First-principles data

hexagonal indium zinc sulfide (ZnIn2S4) (space group P6_3mc, hexagonal), -1% uniaxial strain parallel to [1-100] by PBE+D3(BJ) → computed smallest direct gap 0.218 eV [experiment: unstrained ZnIn2S4 (hexagonal, P63mc): band gap = 2.4 eV (powder, UV-vis diffuse reflectance)]